Calculated properties

α-GaPO4 in P3121 by DFT (LDA) (remark: doubtful) => harmonic mean of the directional hole effective masses 6.792 m₀
ZrN (zirconium nitride) in P63/mmc, #194, +0.5% uniaxial strain along [0001] by DFT-r2SCAN (remark: without LO-TO splitting) => highest Γ-point phonon frequency 461 1/cm
Al9NbTaTi in Fmm2, #42, +1.5% shear strain between [001] and [010] by DFT-PBE => electronic density of states near the Fermi level (within about 0.4 eV) 0.273 states/eV per atom, total energy per atom referenced to zero strain 1.119 meV per atom, shearing stress (τ) 1.507 GPa
FeW3 in R-3m, #166 by DFT-r2SCAN (remark: doubtful: it includes the strain energy of another functional's geometry) => formation energy 0.2 eV/atom
BiSbSe4 in Cmmm, #65 by r2SCAN+rVV10 => electronic density of states near the Fermi level (within about 0.2 eV) 0.632 states/eV per atom
SnLa2SrO6 in P21/c, #14, at 3 GPa by DFT-PBEsol => theoretical minimum direct energy gap 1.945 eV
Zn3PbSn2P6 in P-4m2, -3.6% biaxial strain in the (100) plane by DFT-PBE => cell parameter along the c axis 16.48 angstrom, density 5.072 g/cm3, mean nearest-neighbour distance 2.399 angstrom, d_min(Pb–first shell) 2.579 angstrom, distance from Pb to its farthest first-shell neighbor 2.604 angstrom, relative change in the (100) interplanar spacing 2.548 %
AlB3N3Sb in Imm2, #44 by rev-vdW-DF2 => theoretical band gap 0.7 eV
Pt3Fe in P4/mmm by DFT-r2SCAN => net spin moment 0.0 μB/atom [expt.: Fe0.25Pt0.75 (alloy, Fm-3m): saturation moment per atom = 0.94 μB (4.2 K, magnetization)]
Pb2Zn3Ni3 in Pmm2, #25 by DFT-PBE => mean atomic volume 17 Å^3/atom
FeOCl-type zirconium nitride bromide, on the lattice of ZrNI by rVV10 => harmonic mean of the directional hole effective masses 0.903 m₀
AlGaNAs in P3m1 by DFT-PBE => formation energy -0.3 eV/atom
Au2AgSn in P-6m2 by DFT-PBEsol => lowest zone-centre optic mode frequency (negative when imaginary) 77.75 1/cm
CrAs in Pnma by RPBE => net spin moment 1.2 μB/atom [expt.: CrAs (zincblende, F-43m): saturation moment per atom = 1.5 μB (film, 300 K, epitaxial on GaAs(001), field in plane, SQUID magnetometry)]
AlSc2P3 in P-6m2, #187 by DFT-PBEsol => formation energy -1.0 eV/atom
Fe2OS in R-3m, #166 by DFT-PBEsol (remark: not the ground state) => net spin moment 1.6 μB/atom